Pt4Pd3Al in I4/mmm, neutral Pd vacancy (next to 4 Al and 8 Pt), 32-atom cell by r2SCAN => average nearest-neighbor outward relaxation at the defect site -0.074 Å, maximum host-atom displacement 0.083 Å
(110)-oriented BiCuBa surface in I41md, 8.3 Å film by HISS => IP 3.9 eV
GaZr2 in I4/mcm by MACE-MPA-0 (machine-learned potential) => cell volume per atom 20 Å3/atom [experimental value: volume 20.39 Å³/atom (diffraction)]
InGa3Al8As12 in Cm by PBEsol => electron effective mass 0.08 mₑ